Computed values

[DFT (PBEsol)] Nb2Ta2HfC5 [#166], -1.5% (0001) biaxial strain: DOS within ~0.2 eV of EF = 0.288 states/eV per atom
[DFT (PBEsol)] NbZr2N3 [#164]: formation energy = -1.72 eV atom⁻¹
[DFT (PBE)] ordered PdGe0.5Si0.5 [#11]: DOS within ~0.2 eV of EF = 0.282 states/eV per atom
[DFT (PBE)] GaInO3 [#194], -0.8% (0001) biaxial strain: lattice parameter a = 3.342 Å, lattice parameter c = 12.31 Å, ρ = 6.485 g/cm3, avg. NN distance rNN = 2.013 Å, minimum first-shell distance around O = 1.930 Å, first-shell O bond distance (max.) = 2.211 Å [measured: unstrained GaInO3 (P63/mmc): a = 3.31, c = 12.039 Å (diffraction)]